{"compound": "Ga2Mg4AsPN8", "space_group": "Pm", "method": "DFT (LDA)", "volume [Å³ per atom]": 11.3}
{"compound": "AlInCu2S4", "space_group": "I-42m", "system": "uniaxial strain ∥ [001]: -4.5%", "method": "DFT (r2SCAN)", "volume [Å³ per atom]": 19.4}
{"compound": "Mo7Al", "space_group": "Cmmm", "method": "PET-OMat-S (machine-learned potential)", "volume [Å³ per atom]": 15.6}
{"compound": "Zn3Cd4S5Te2", "space_group": "R3m", "system": "under an applied pressure of 3 GPa", "method": "DFT (r2SCAN)", "volume [Å³ per atom]": 24.1}
{"compound": "Cd3S2Te", "space_group": "Cmc21", "method": "Stillinger-Weber (force field)", "volume [Å³ per atom]": 27.6}
{"compound": "Zn2Cd2S3Se", "space_group": "Cmm2", "method": "DFT (LDA)", "volume [Å³ per atom]": 22.1}
{"compound": "InYGe2O7", "space_group": "C2", "system": "-1% biaxial strain parallel to (001)", "method": "DFT (r2SCAN)", "volume [Å³ per atom]": 13.3}
{"compound": "Hg4CdS2Se3", "space_group": "Imm2", "method": "DFT (r2SCAN)", "volume [Å³ per atom]": 28.0}
{"compound": "AgAs3O6", "space_group": "P2/m", "method": "hybrid DFT (HSE06)", "volume [Å³ per atom]": 13.4}
{"compound": "OII-HfO2", "system": "+1.2% biaxial strain parallel to (001)", "method": "DFT (LDA)", "volume [Å³ per atom]": 9.6, "expt.": "unstrained HfO2 (P21/c): volume 11.53 Å³/atom (diffraction)"}
{"compound": "InZnPd10", "space_group": "C2/m", "method": "DFT (r2SCAN)", "volume [Å³ per atom]": 15.1}
{"compound": "ordered Sr0.5Ca0.5F2", "space_group": "Cmmm", "method": "DFT (r2SCAN)", "volume [Å³ per atom]": 17.6}
{"compound": "Co2As2O7", "space_group": "C2/m", "system": "under an applied pressure of 15 GPa", "method": "hybrid DFT (HSE06)", "volume [Å³ per atom]": 10.7, "expt.": "Co2As2O7 (P-1) at ambient pressure: volume 11.81 Å³/atom (295 K, diffraction)"}
{"compound": "Zn2La3", "space_group": "I4/mmm", "method": "DFT (r2SCAN)", "volume [Å³ per atom]": 28.8}
{"compound": "Nb2AuC", "space_group": "P63/mmc", "method": "HISS", "volume [Å³ per atom]": 14.7}
{"compound": "rutile GeO2", "system": "-2.25% biaxial strain parallel to (110)", "method": "PET-OMAD-S (machine-learned potential)", "volume [Å³ per atom]": 9.1, "expt.": "unstrained GeO2 (P42/mnm): volume 9.26 Å³/atom (diffraction)"}
{"compound": "V4TaHf", "space_group": "F-43m", "method": "DFT (r2SCAN)", "volume [Å³ per atom]": 15.5}
{"compound": "CuAgZnSiTe4", "space_group": "I-4", "method": "PET-OMat-S (machine-learned potential)", "volume [Å³ per atom]": 29.0}
{"compound": "ZnCuPtSc", "space_group": "F-43m", "method": "SCAN+rVV10", "volume [Å³ per atom]": 14.9}
{"compound": "GaZn2NaO4", "space_group": "I-42m", "method": "WC", "volume [Å³ per atom]": 12.3}
{"compound": "AgCsPo", "space_group": "P4/nmm", "system": "+1% biaxial strain parallel to (001)", "method": "DFT (LDA)", "volume [Å³ per atom]": 35.8}
{"compound": "PtPd2Cs2Se4", "space_group": "Fmmm", "system": "+1.5% biaxial strain parallel to (010)", "method": "MACE-MPA-0 (machine-learned potential)", "volume [Å³ per atom]": 31.0}
{"compound": "ordered NbAs0.125P0.875", "space_group": "Cmm2", "system": "+0.8% biaxial strain parallel to (010)", "method": "MACE-MPA-0 (machine-learned potential)", "volume [Å³ per atom]": 15.9}
{"compound": "antiperovskite CuCo3N", "method": "HSE12", "volume [Å³ per atom]": 10.6}